First-principles data

Calculations on L21 TaNi2Ga with PBEsol yield a lattice constant a of 5.906 angstrom, a ρ of 11.87 g/cm³ and a ⟨d_NN⟩ of 2.558 angstrom. When TaNi2Ga (Fm-3m) is measured, a = 5.933 Å (diffraction).
Calculations on In3P2As in No. 156 with PBEsol yield a lattice constant a of 4.206 angstrom, a unit-cell edge length c of 10.30 angstrom, a ρ of 5.063 g/cm³ and a ⟨d_NN⟩ of 2.559 angstrom.
Calculations on wurtzite ZnO in P63mc (at 2.5 GPa) with PBEsol yield a lattice constant a of 3.220 angstrom, a unit-cell edge length c of 5.196 angstrom, a ρ of 5.792 g/cm³, a ⟨d_NN⟩ of 1.963 angstrom, a minimum first-shell distance around O of 1.963 angstrom and a d_max from O to its first coordination shell of 1.969 angstrom. Experimentally, ZnO (wurtzite, P63mc) at ambient pressure has a = 3.25 Å (bulk). Experimentally, ZnO (zincite, P63mc) at ambient pressure has a density of 5.6 g/cm³.
With PBEsol, we obtain for In2AlP3 in No. 119 a lattice constant a of 4.058 angstrom, a unit-cell edge length c of 17.19 angstrom, a ρ of 4.100 g/cm³ and a ⟨d_NN⟩ of 2.461 angstrom.
Calculations on TaSiC2 in No. 115 with r2SCAN yield a lattice constant a of 3.231 angstrom, a unit-cell edge length c of 9.358 angstrom, a ρ of 7.923 g/cm³ and a ⟨d_NN⟩ of 1.966 angstrom.
With PBEsol, we obtain for RuIrCuAl in P4mm a lattice constant a of 2.853 angstrom, a unit-cell edge length c of 6.380 angstrom, a ρ of 12.27 g/cm³ and a ⟨d_NN⟩ of 2.526 angstrom.
Calculations on alpha-GeTe with PBEsol yield a lattice constant a of 4.160 angstrom, a unit-cell edge length c of 10.47 angstrom, a ρ of 6.357 g/cm³, a ⟨d_NN⟩ of 2.830 angstrom, a minimum first-shell distance around Ge of 2.830 angstrom and a d_max from Ge to its first coordination shell of 3.122 angstrom. In experiments on it, a = 4.173, c = 10.691 Å (300 K, diffraction) and the density is 6.19 g/cm³ (298 K).
With PBEsol, we obtain for rhombohedral Al4C3 (-1.6% biaxial strain in the (0001) plane) a lattice constant a of 3.285 angstrom, a unit-cell edge length c of 25.11 angstrom, a ρ of 3.056 g/cm³, a ⟨d_NN⟩ of 1.954 angstrom, a minimum first-shell distance around Al of 1.920 angstrom and a d_max from Al to its first coordination shell of 2.185 angstrom. Experiment gives unstrained Al4C3 (hexagonal, R-3m) a density of 2.99 g/cm³. Experiment gives unstrained Al4C3 (rhombohedral, R-3m) a = 3.325, c = 24.94 Å.
With r2SCAN, we obtain for TiWRuCu in No. 99 a lattice constant a of 3.124 angstrom, a unit-cell edge length c of 5.870 angstrom, a ρ of 11.49 g/cm³ and a ⟨d_NN⟩ of 2.588 angstrom.
With PBEsol, we obtain for LiInO2 in I41/amd a lattice constant a of 4.339 angstrom, a unit-cell edge length c of 9.269 angstrom, a ρ of 5.852 g/cm³ and a ⟨d_NN⟩ of 2.174 angstrom. As measured, LiInO2 (I41/amd) has a = 4.3, c = 9.32 Å (tetragonal α-LiFeO2 structure).
With PBEsol, we obtain for rock salt NaBr a lattice constant a of 5.916 angstrom, a ρ of 3.301 g/cm³ and a ⟨d_NN⟩ of 2.958 angstrom. When it is measured, a = 5.96 Å (rock-salt (B1), 298 K) and the density is 3.202 g/cm³ (cubic, single crystal, 300 K).
Calculations on β-cristobalite SiO2 in No. 122 with PBEsol yield a lattice constant a of 5.001 angstrom, a unit-cell edge length c of 7.353 angstrom, a ρ of 2.170 g/cm³ and a ⟨d_NN⟩ of 1.621 angstrom. As measured, it has a = 5.07, c = 7.17 Å (β-cristobalite). As measured, SiO2 (phase not stated) has a density of 2.65 g/cm³ (crystalline).
With PBEsol, we obtain for delta-TiH2 in No. 225 a lattice constant a of 4.376 angstrom, a ρ of 3.954 g/cm³ and a ⟨d_NN⟩ of 1.895 angstrom. As measured, it has a = 4.44 Å (fcc) and a density of 3.752 g/cm³ (fcc).
With PBEsol, we obtain for cubic Laves phase HfW2 a lattice constant a of 7.542 angstrom, a ρ of 16.91 g/cm³, a ⟨d_NN⟩ of 2.820 angstrom, a minimum first-shell distance around Hf of 3.127 angstrom and a d_max from Hf to its first coordination shell of 3.266 angstrom. Measurements on it find a = 7.582 Å (diffraction) and a density of 16.8 g/cm³ (approximate).
Calculations on NaCl-type ScSb with PBEsol yield a lattice constant a of 5.804 angstrom, a ρ of 5.663 g/cm³, a ⟨d_NN⟩ of 2.902 angstrom, a minimum first-shell distance around Sc of 2.902 angstrom and a d_max from Sc to its first coordination shell of 2.902 angstrom. As measured, ScSb (Fm-3m) has a = 5.834 Å (295 K, powder X-ray diffraction).
Calculations on B2 IrAl in Pm-3m (at 5 GPa) with PBEsol yield a lattice constant a of 2.971 angstrom, a ρ of 13.87 g/cm³, a ⟨d_NN⟩ of 2.573 angstrom, a minimum first-shell distance around Ir of 2.573 angstrom, a d_max from Ir to its first coordination shell of 2.573 angstrom and a relative change in volume ΔV/V_0 of -1.902 %. Experiment gives IrAl (B2, Pm-3m) at ambient pressure a = 2.977 Å. Experiment gives IrAl (Pm-3m) at ambient pressure a density of 13.709 g/cm³ (X-ray).
With PBEsol, we obtain for MgSe in No. 36 a lattice constant a of 4.223 angstrom, a b of 7.304 angstrom, a unit-cell edge length c of 6.780 angstrom, a ρ of 3.280 g/cm³, a ⟨d_NN⟩ of 2.569 angstrom and an average nearest-neighbor distance around Se (CN = 4) of 2.571 angstrom. In the lab, MgSe (rock salt, Fm-3m) shows a density of 4.21 g/cm³.
Calculations on NaN3 in No. 166 (at 7.5 GPa) with r2SCAN yield a lattice constant a of 3.287 angstrom, a unit-cell edge length c of 15.21 angstrom, a ρ of 2.277 g/cm³, a ⟨d_NN⟩ of 1.464 angstrom, a minimum first-shell distance around N of 1.173 angstrom and a d_max from N to its first coordination shell of 1.173 angstrom. Measurements on NaN3 (F5_1, trigonal, R-3m) at ambient pressure find a density of 1.846 g/cm³. Measurements on NaN3 (β, R-3m) at ambient pressure find a = 3.646, c = 15.223 Å (single crystal, X-ray diffraction).
Calculations on Ti2Cd in I4/mmm with PBEsol yield a lattice constant a of 2.817 angstrom, a unit-cell edge length c of 13.32 angstrom, a ρ of 6.541 g/cm³ and a ⟨d_NN⟩ of 2.799 angstrom. Experiment gives it a = 2.865, c = 13.42 Å (MoSi2 type).
With PBEsol, we obtain for WMoIrCu in No. 25 a lattice constant a of 2.712 angstrom, a b of 4.355 angstrom, a unit-cell edge length c of 4.772 angstrom, a ρ of 15.78 g/cm³ and a ⟨d_NN⟩ of 2.679 angstrom.
With PBEsol, we obtain for rutile SnO2 (-2% biaxial strain in the (001) plane) a lattice constant a of 4.675 angstrom, a unit-cell edge length c of 3.263 angstrom, a ρ of 7.018 g/cm³, a ⟨d_NN⟩ of 2.028 angstrom, a minimum first-shell distance around O of 2.028 angstrom and a d_max from O to its first coordination shell of 2.072 angstrom. As measured, unstrained SnO2 (P42/mnm) has a density of 6.95 g/cm³ (298 K). As measured, unstrained SnO2 (rutile, P42/mnm) has a = 4.737, c = 3.186 Å (298 K).
With PBEsol, we obtain for rock salt SrO (+1% biaxial strain in the (111) plane) a lattice constant a of 5.157 angstrom, a ρ of 5.020 g/cm³, a ⟨d_NN⟩ of 2.578 angstrom, a minimum first-shell distance around O of 2.578 angstrom, a d_max from O to its first coordination shell of 2.578 angstrom and an ε_⊥ (normal to the (111) plane) of -0.682 %. Experimentally, unstrained SrO (rock salt, Fm-3m) has a density of 4.99 g/cm³ (300 K, X-ray density). Experimentally, unstrained SrO (rocksalt, Fm-3m) has a = 5.16 Å (298 K).
Calculations on Ge2Si in No. 141 (+3% biaxial strain in the (001) plane) with PBEsol yield a lattice constant a of 4.081 angstrom, a unit-cell edge length c of 16.36 angstrom, a ρ of 4.228 g/cm³, a ⟨d_NN⟩ of 2.440 angstrom, a minimum first-shell distance around Ge of 2.440 angstrom and a d_max from Ge to its first coordination shell of 2.481 angstrom.
With PBEsol, we obtain for Heusler TiNi2Al a lattice constant a of 5.828 angstrom, a ρ of 6.450 g/cm³ and a ⟨d_NN⟩ of 2.524 angstrom. In the lab, TiNi2Al (Fm-3m) shows a = 5.865 Å (L2_1) and a density of 6.38 g/cm³ (DO3).